Computed values

With HSE06, we obtain for orthorhombic Hg$_{2}$ZnTe$_{3}$ (Imm2, No. 44) a formation energy of -0.39 eV/atom.
With r2SCAN, we obtain for monoclinic Ba$_{2}$SrMoO$_{6}$ (P2$_{1}$/c, No. 14) a volume of 15.8 Å³/atom.
With r2SCAN, we obtain for monoclinic Sc$_{2}$CoGeSi (C2/m, No. 12) a formation energy of -0.83 eV/atom.
Calculations on tetragonal TcAlSi (I4mm, No. 107) with r²SCAN+rVV10 yield a computed band gap of 0.65 eV.
With r²SCAN+rVV10, we obtain for tetragonal Li$_{2}$HgTl (P4/mmm, No. 123) a shear modulus of 19 GPa and a Young's modulus of 50 GPa.
With r²SCAN, of the electrons alone, at long wavelengths, we obtain for ZnInAlSe4 (I-4) a birefringence of 0.006 and a refractive index of 2.482.
With linear response in r²SCAN, we obtain for tetragonal Mo$_{3}$Si$_{4}$ (I4/mmm, No. 139) an electron-phonon coupling λ of 0.19.
With r²SCAN+rVV10, without spin-orbit coupling, over all directions, we obtain for rhombohedral ScIn$_{3}$S$_{6}$ (R3, No. 146) an electron effective mass of 0.51 m_e.
With r²SCAN+rVV10, we obtain for trigonal Bi$_{4}$InSe$_{7}$ (P$\bar{3}$m1, No. 164) a magnetic moment of 0.00 μB/atom.
With r²SCAN+rVV10, we obtain for orthorhombic RbLaCdTe$_{3}$ (Cmcm, No. 63) a computed band gap of 2.06 eV.
With optB86b-vdW, we obtain for tetragonal Y$_{2}$BC$_{2}$ (I4/mmm, No. 139) a magnetic moment of 0.00 μB/atom.
With HSE06+D3, we obtain for orthorhombic HgSnS$_{3}$ (Cmc2$_{1}$, No. 36) a volume of 21.9 Å³/atom.
With an optimally tuned hybrid with spin-orbit coupling, we obtain for zinc-blende ZnS (F$\bar{4}$3m, No. 216) a computed band gap of 3.86 eV. In experiments on ZnS (F-43m), the band gap is 3.66 eV (zincblende, 300 K).
With r2SCAN, we obtain for monoclinic BaIn$_{2}$F$_{8}$ (C2/m, No. 12) a formation energy of -3.22 eV/atom.
With r²SCAN+U, we obtain for trigonal Zn$_{4}$CoO$_{5}$ (P3m1, No. 156) a magnetic moment of 0.00 μB/atom.
Calculations on rhombohedral La$_{6}$UO$_{12}$ (R$\bar{3}$, No. 148) with phonons at Γ and the response to a field (r²SCAN) yield a static permittivity, as AMSET was given it of 17.5 and a polar phonon's effective energy of 61 meV.
Calculations on rhombohedral Ti$_{3}$N$_{2}$ (R$\bar{3}$c, No. 167) with phonons alone in r²SCAN, at 300 K yield a mean free path of electrons at 300 K in r2SCAN, with any correction for spin-orbit coupling of 4.9 nm and a phonon-limited resistivity at 300 K in r2SCAN, with any correction for spin-orbit coupling of 44.70 μΩ cm.
Calculations on monoclinic AgZnGaTe$_{3}$ (Cm, No. 8) with Boltzmann equation in r²SCAN+rVV10 yield a share of the lattice thermal conductivity that is tunnelling between modes at 300 K by the Boltzmann equation in r2SCAN of 2.15 %, a ratio of the lattice thermal conductivity in r2SCAN with dispersion forces at 300 K in the best direction to that in the worst of 1.36, a lattice thermal conductivity in r2SCAN with dispersion forces at 300 K in the worst direction of 2.55 W/(m K), a mean width of the phonons, as a share of their frequency, in r2SCAN with dispersion forces at 300 K of 2.2 % and a mean lattice thermal conductivity at 300 K by the Boltzmann equation in r2SCAN of 2.94 W/(m K).
Calculations on Ho2CdTe4 (Fd-3m) with r2SCAN yield a shear modulus of 15 GPa and a Young's modulus of 41 GPa.
Calculations on orthorhombic HfTi$_{2}$Sn (Cmcm, No. 63) with r²SCAN, from the Fermi surface yield a mean plasma frequency of 1.55 eV.
Calculations on HfTi2Sb (P42/mmc) with r2SCAN yield a volume of 19.2 Å³/atom.
Calculations on monoclinic MgGa$_{2}$H$_{2}$F$_{6}$ (C2/m, No. 12) with r²SCAN+rVV10 yield a volume of 11.1 Å³/atom.
Calculations on trigonal ordered Mg$_{0.2}$Zn$_{0.8}$Te (P3m1, No. 156) with HSE06 yield a formation energy of -0.69 eV/atom.
With phonons at Γ and the response to a field (r²SCAN+rVV10), we obtain for tetragonal Ga$_{4}$GeSb$_{2}$Te (I$\bar{4}$, No. 82) (temperature: 600, bands: hse06, carriers: holes, doping: 19) a static permittivity, as AMSET was given it of 16.2 and a polar phonon's effective energy of 25 meV.
Calculations on monoclinic GePN$_{3}$ (Cc, No. 9) with r2SCAN yield a computed Kane energy of the transition across the least direct gap of 1.45 eV.
Calculations on trigonal Na$_{2}$Sn$_{4}$O$_{9}$ (P$\bar{3}$c1, No. 165) with Boltzmann equation in r²SCAN+rVV10 yield a share of the lattice thermal conductivity that is tunnelling between modes at 300 K by the Boltzmann equation in r2SCAN of 4.47 %, a ratio of the best direction's lattice thermal conductivity to the worst's at 300 K by the Boltzmann equation in r2SCAN of 1.03, a lattice thermal conductivity in its worst direction at 300 K by the Boltzmann equation in r2SCAN of 9.44 W/(m K), a mean width of the phonons, as a share of their frequency, at 300 K by the Boltzmann equation in r2SCAN of 1.56 % and a mean lattice thermal conductivity in r2SCAN with dispersion forces at 300 K of 9.64 W/(m K).
With r2SCAN, we obtain for tetragonal W$_{3}$B$_{2}$ (P4/mbm, No. 127) a shear modulus of 196 GPa and a Young's modulus of 495 GPa.
Calculations on hexagonal scandium antimonide (ScSb) (P6$_{3}$/mmc, No. 194) with r²SCAN+rVV10 yield a volume of 25.4 Å³/atom. In experiments on ScSb (Fm-3m), the volume is 24.87 Å³/atom (diffraction).
With r2SCAN, we obtain for a (110) slab of orthorhombic Tb$_{3}$Ga$_{8}$ (Immm, No. 71) a surface energy of 0.92 J/m2.
With r2SCAN, we obtain for Sc3AlN2 (P63/mmc) a density of 3.62 g/cm³, an energy above competing phases of 59 meV/atom, a cohesive energy of 5.78 eV/atom and a states at Fermi level of 0.35 per eV per atom.
Calculations on naquite (iron monosilicide) (temperature: 300) with Boltzmann equation in the hybrid HSE06 yield a mean lattice thermal conductivity at 300 K by the Boltzmann equation in HSE06 of 34.11 W/(m K), a lattice thermal conductivity in its worst direction at 300 K by the Boltzmann equation in HSE06 of 34.11 W/(m K), a ratio of the best direction's lattice thermal conductivity to the worst's at 300 K by the Boltzmann equation in HSE06 of 1.00, a mean width of the phonons, as a share of their frequency, at 300 K by the Boltzmann equation in HSE06 of 0.29 % and a share of the lattice thermal conductivity that is tunnelling between modes at 300 K by the Boltzmann equation in HSE06 of 0.37 %. Measurements on it find a thermal conductivity of 10.1 W/(m K) (293 K).
With Boltzmann equation in r²SCAN+rVV10, we obtain for rhombohedral ordered MgTe$_{0.5}$Se$_{0.5}$ (R3m, No. 160) a share of the lattice thermal conductivity that is tunnelling between modes at 300 K by the Boltzmann equation in r2SCAN of 0.51 %, a ratio of the best direction's lattice thermal conductivity to the worst's at 300 K by the Boltzmann equation in r2SCAN of 1.25, a lattice thermal conductivity in r2SCAN with dispersion forces at 300 K in the worst direction of 10.3 W/(m K), a mean width of the phonons, as a share of their frequency, at 300 K by the Boltzmann equation in r2SCAN of 0.85 % and a mean lattice thermal conductivity at 300 K by the Boltzmann equation in r2SCAN of 12.09 W/(m K).